1. β-TaNO, -3.6% uniaxial strain along [001], other dimensions held: CHGNet 0.3.0 (machine-learned potential) (remark: without LO-TO splitting) highest Γ-point phonon frequency 746 cm^-1 [experiment: unstrained TaNO (P21/c): highest zone-centre phonon = 835 cm⁻¹ (powder, Raman at ambient conditions)]
2. TiMo2NbO8 (No. 47): PET-OMat-S (machine-learned potential) (remark: doubtful: it relaxed to a cell whose proportions differ from the given one's by over 8%; without LO-TO splitting) highest Γ-point phonon frequency 669 cm^-1
3. InScNAs (P3m1): PET-OMAD-S (machine-learned potential) (remark: without LO-TO splitting) highest Γ-point phonon frequency 460 cm^-1
4. InGa2AlO6 (Cm): SevenNet-l3i5 (machine-learned potential) (remark: without LO-TO splitting) highest Γ-point phonon frequency 762 cm^-1
5. ordered Hg0.5Zn0.5S (No. 156): SevenNet-l3i5+D3(BJ) (machine-learned potential) (remark: without LO-TO splitting) highest Γ-point phonon frequency 329 cm^-1
6. ordered W0.5Mo0.5 (No. 65), +1.5% biaxial strain in the (010) plane: PET-OMAD-S (machine-learned potential) (remark: without LO-TO splitting) highest Γ-point phonon frequency 230 cm^-1
7. CaRh2 (Fd-3m), at 2.5 GPa: PET-OMat-S (machine-learned potential) (remark: without LO-TO splitting) highest Γ-point phonon frequency 262 cm^-1
8. ordered Mg0.5Zn0.5SnO3 (No. 26): rigid-ion Morse (force field) (remark: without LO-TO splitting) highest Γ-point phonon frequency 785 cm^-1